formula	space group	case	theory	calculated smallest direct gap [eV]	expt.
GaAl3Sb4	P-43m, cubic	-	evGW0@PBEsol	1.328	-
In2C3N6	C2/m	-1.5% uniaxial strain along [100]	evGW0@PBEsol	3.399	-
Ba2Ta2O7	Imma	-	evGW0@r2SCAN	5.157	-
SrCaO2	R-3m, rhombohedral	-3% biaxial strain in the (11-20) plane	LAK	4.095	-
double perovskite Ba2ScTaO6	Fm-3m, cubic	-	PBEsol0+SOC	5.318	band gap = 4.66 eV (powder, diffuse reflectance)
Ge2Bi2Se5	R3m, rhombohedral	-	HSEsol	0.416	-
Na2TlNbO4	I-42m, tetragonal	-3% biaxial strain in the (001) plane	r2SCAN+D3(BJ)	3.900	-
Ga5P3Sb2	Imm2, orthorhombic	-	HSE06	0.982	-
Lu2Si2O7	P21/c, monoclinic	-	r2SCAN+D3(BJ)	5.494	Lu2Si2O7 (C2/m): optical gap = 7.15 eV (10 K, exciton peak in synchrotron VUV luminescence excitation)
CaO2	C2/c	-4.5% biaxial strain in the (001) plane, other dimensions held	evGW@r2SCAN	7.565	-
Mg2LiInS4	I-42m, tetragonal	-	LDA	2.480	-
InAl4BiSb4	Cm, monoclinic	-	HSE06	1.388	-
FrLuTe2	P63/mmc, hexagonal	-	PBEsol	1.480	-
BeAgAuGeS4	I-4, tetragonal	-	CAM-B3LYP+SOC	4.180	-
Pb2AlTaO6	Fm-3m, cubic	-	MS2	2.685	-
NbBiO5	P4/n, tetragonal	-	HSE06	2.181	-